crystal  space group  method  result  experiment
Ra2GdWO6  P63/mmc  HSE  calculated band gap 2.11 eV  -
Ca(OH)₂  Fdd2  HSE  calculated least direct gap 6.53 eV  -
Mo5GeB2H  I4/mcm  r²SCAN  calculated band gap 0.00 eV  -
NaGdTiGeO₆  Pc  r2SCANh  largest atomic moment 6.89 μB; magnetisation 0.77 T; lead of parallel spins over the best other order 0.0 meV per magnetic atom  -
K₃BiF₆  P2₁/c  r2SCAN+rVV10  volume 18.8 Å³ per atom  -
Nb₂Co₂GeSi  R3m  HSE  calculated band gap 1.66 eV  -
ZnSiF6  R-3  GGA-PBE  calculated least direct gap 5.74 eV  -
SrGeOS₂  P2₁2₁2₁  HSE  calculated band gap 4.16 eV  band gap 3.9 eV (298 K, UV-vis diffuse reflectance)